GW (G0W0@PBE) gives GeS (space group R3m) (+0.75% biaxial strain in the (0001) plane) (remark: doubtful: the step to a band edge, which was taken from another method's bands, may not hold here) a theoretical band gap of 0.2 eV. In the lab, unstrained GeS (B16, Pnma) shows a band gap of 1.77 eV.
optB88-vdW predicts that Zn2AsBr (space group R3m, rhombohedral) (+1.5% shear deformation between [0001] and [1-100]) has a theoretical band gap of 0.0 eV.
vdW-DF-cx gives ScAlN2 (space group C2/m) a theoretical band gap of 0.7 eV.
HSEsol gives VSnTe4 (space group P2/m, monoclinic) (+2.25% shear deformation between [100] and [010]) a theoretical band gap of 0.0 eV.
HSE06@PBE gives h-BN (space group P63/mmc) (-1% biaxial strain in the (0001) plane) a theoretical band gap of 4.9 eV. In experiments on unstrained BN (h-BN, P63/mmc), the band gap is 6.1 eV.
PBE predicts that 4H-SiC (space group P63mc) (started as P63mc (form 1)) has a theoretical band gap of 2.2 eV. Measurements on SiC (P63mc) find a band gap of 3.2 eV (4H, scanning tunnelling spectroscopy).
PBE0@PBE gives In3BN4 (space group Pm, monoclinic) a theoretical band gap of 1.7 eV.
HSE06 predicts that Ag4AsI (space group I4/mmm) has a theoretical band gap of 0.0 eV.
PBEsol predicts that AlCu2InO4 (space group P-3m1, trigonal) ((0001)-plane biaxial strain: -2.4%, cell clamped out of plane) has a theoretical band gap of 0.8 eV.
MS2 gives HfTiN2 (space group P-6m2, hexagonal) a theoretical band gap of 0.0 eV.
PBE0@PBE gives SnSi4C5 (space group I-4, tetragonal) (at a pressure of 3 GPa) a theoretical band gap of 3.1 eV.
HSE06 gives Cu2O (space group Pn-3m, cubic) (+4.5% shear deformation between [001] and [110]) a theoretical band gap of 1.9 eV. Measurements on unstrained Cu2O (cubic, Pn-3m) find a band gap of 2.17 eV (298 K).
r2SCAN+D3(BJ) gives In3PAs2 (space group C2, monoclinic) (C2-ordered, unlike-pair fraction 50%) a theoretical band gap of 0.4 eV. Experimentally, In3PAs2 (alloy, F-43m) has a band gap of 0.7 eV (0 K, transmission edge and photoluminescence).
AM05 predicts that Mo3InTe3 (space group P6_3/m, hexagonal) (uniaxial strain ∥ [11-20]: +2%) has a theoretical band gap of 0.0 eV. As measured, unstrained Mo3InTe3 (P63/m) has a band gap of 0 eV (a metal, no gap).
GW (G0W0@PBE) predicts that zinc-blende SiGe (space group F-43m) (+1.12% shear strain between [110] and [001]) has a theoretical band gap of 1.0 eV. Experiment gives Si0.5Ge0.5 (alloy, amorphous) an optical gap of 1.45 eV (film, hydrogenated a-Si,Ge:H, about 50 at.% Ge, glow discharge, Tauc plot).
HSE06@PBE predicts that InGaPAs (space group P-4m2, tetragonal) (biaxial ε_∥ = -2.4%, (110) plane) has a theoretical band gap of 1.0 eV.
HSE06@PBE predicts that YInGa4N6 (space group Cm, monoclinic) (biaxial ε_∥ = +3.6%, (010) plane) has a theoretical band gap of 2.1 eV.
GW (G0W0@PBE) predicts that 4H-ZnS (P63mc (form 1) before relaxation) has a theoretical band gap of 3.3 eV. Measurements on it find a band gap of 3.85 eV (4H).
HSE06@PBE gives SrAl2HfO6 (space group R32, rhombohedral) a theoretical band gap of 5.6 eV.
PBEsol gives Ba2AlTaO6 (space group P4/mmm) a theoretical band gap of 0.9 eV.
PBE gives Zr2NbO6 (space group P-3m1, trigonal) (biaxial ε_∥ = +2%, (0001) plane) a theoretical band gap of 0.0 eV.
HSE06 predicts that berlinite AlPO4 (at a pressure of 20 GPa) has a theoretical band gap of 8.2 eV. As measured, AlPO4 (phase not stated) at ambient pressure has an optical gap of 8.1 eV.
PBE predicts that gamma-Si3N4 has a theoretical band gap of 3.4 eV. When it is measured, the band gap is 4.8 eV (cubic spinel, powder, soft X-ray absorption and emission spectroscopy).
PBEsol gives an atomically thin sheet of GaTe (at the lattice parameters of GaSe) a theoretical band gap of 0.7 eV.